Compound & Space group & System & Functional & Remark & Calculated band-gap energy [eV] & experimental value \\
\hline
Cs3K3O2Br2 & Fmmm & - & HSE06@PBE & - & 1.90 & - \\
Sr2TiSnO6 & I4/m & - & r²SCANh & - & 4.21 & - \\
Ta2Si4C3Ge3 & P3m1 & - & rSCAN & - & 0.00 & - \\
SiO2 & Fd-3m & +2.4% uniaxial strain along [111], other dimensions held & mBJ & - & 8.39 & unstrained SiO2 (phase not stated): band gap 9.0 eV (300 K) \\
WRu3O8 & C2/m & -4.5% biaxial strain in the (010) plane & PBEsol & - & 0.00 & - \\
GaN & P63/mmc & - & GW (G0W0 from PBE) & - & 2.23 & GaN (wurtzite, P63mc): band gap 3.42 eV (300 K) \\
MoSSe & P3m1 & - & LDA & - & 0.47 & MoSSe (P3m1): optical gap 1.68 eV (film, 1 layer, photoluminescence) \\
Sr2H3I & P-3m1 & +2% uniaxial strain along [1-100], other dimensions held & LDA & - & 1.85 & - \\
TiO2 & P42/nmc & on the lattice of ZrO2 & HSE06 & - & 3.06 & unstrained TiO2 (phase not stated): band gap 2.9 eV \\
Al3NO3 & R-3m & - & HSE06@PBE & - & 5.78 & - \\
SiGe & Cc & -3% biaxial strain in the (010) plane & PBE & - & 0.00 & Si0.5Ge0.5 (alloy, amorphous): optical gap 1.43 eV (film, hydrogenated a-Si,Ge:H, about 50 at.% Ge, magnetron sputtered, Tauc plot) \\
SnSi2Ge3 & P3m1 & -1.6% biaxial strain in the (11-20) plane & r2SCAN & - & 0.00 & - \\
Ta4HfNbC2N4 & P3m1 & - & PBEsol & - & 0.00 & - \\
HfGeSi2O8 & I-4 & on the lattice of HfZrSi2O8 & PBEsol & - & 1.75 & - \\
GeSi5C5Sn & P3m1 & +1.2% biaxial strain in the (0001) plane & GFN1-xTB (tight binding) & - & 0.00 & - \\
rock-salt GaAs & - & on the lattice of AlAs & PBE & - & 0.00 & GaAs (phase not stated): band gap 1.43 eV (low-temperature grown) \\
CoZnSi2As2 & R3m & - & AM05 & - & 0.00 & - \\
PbCaSb4O12 & P-31m & - & HSE06@PBE & - & 3.73 & - \\
Sn2Ge2SSe3 & Pm & +2.4% biaxial strain in the (001) plane & PBE0 & doubtful: the k-points may have missed a band edge, or a crossing of bands & 1.88 & - \\
ZrSi5N8 & I-4 & -0.75% biaxial strain in the (001) plane & HSE06@PBE & - & 4.77 & - \\
YScTa2O8 & C2 & +0.5% biaxial strain in the (001) plane & RPBE & - & 3.83 & - \\
Ga2Al2Sb3As & Fmm2 & - & HSE06@PBE & - & 0.89 & - \\
ZrTiMo2Si4 & Pmm2 & -1% uniaxial strain along [001] & LAK & - & 0.00 & - \\
Ag & Fm-3m & at 1.5 GPa & PBEsol & - & 0.00 & Ag (Fm-3m) at ambient pressure: band gap 0 eV (a metal, no gap) \\